DFT results

Calculations on SnRu (space group P2$_{1}$3, #198) with r2SCAN yield a K$_{0}$ of 169 GPa.
With r2SCAN, we obtain for MoGeAs (space group C2/m) a K$_{0}$ of 146 GPa.
As measured, CdSiP2 (I-42d) has a bulk modulus of 97 GPa (chalcopyrite). Calculations on CdSiP2 (space group I-42d) with r2SCAN+rVV10 yield a K$_{0}$ of 86 GPa.
With r2SCAN, we obtain for Zn$_{6}$AgRh$_{5}$ (space group Immm, #71) a K$_{0}$ of 179 GPa.
Calculations on Nb$_{3}$As (space group Pm$\bar{3}$n, #223) with r2SCAN yield a K$_{0}$ of 188 GPa.
Calculations on KNaGdNbO5 (space group P4/nmm) with r2SCAN yield a K$_{0}$ of 86 GPa.
With r2SCAN+rVV10, we obtain for IrCd$_{8}$Hg$_{7}$Se$_{8}$S$_{8}$ (space group P1, #1) a K$_{0}$ of 59 GPa.
Calculations on Bi$_{4}$GeS$_{7}$ (space group P$\bar{3}$m1, #164) with r2SCAN+rVV10 yield a K$_{0}$ of 38 GPa.
Calculations on K4BaTa6Si4O26 (space group Amm2) with r2SCAN yield a K$_{0}$ of 119 GPa.
Calculations on SnV2O7 (space group Pa-3) with r2SCAN yield a K$_{0}$ of 67 GPa.
Experiment gives MgFe2O4 (Fd-3m) a bulk modulus of 182 GPa (inverse spinel, powder). With r2SCAN, we obtain for magnesium ferrite (space group Fd$\bar{3}$m, #227) a K$_{0}$ of 173 GPa.
With r2SCAN, we obtain for ScBiTe$_{3}$ (space group R3m, #160) a K$_{0}$ of 23 GPa.
Calculations on hexagonal FeInO3 (space group P63/mmc) with r2SCAN+U yield a K$_{0}$ of 188 GPa.
With r2SCAN+rVV10, we obtain for CuZr$_{4}$O$_{2}$ (space group Cmcm, #63) a K$_{0}$ of 177 GPa.
Calculations on Al$_{4}$Hf$_{2}$C$_{5}$ (space group P6$_{3}$mc, #186) with r2SCAN yield a K$_{0}$ of 199 GPa.
Calculations on GdP$_{5}$ (space group P2$_{1}$/m, #11) with r2SCAN yield a K$_{0}$ of 67 GPa.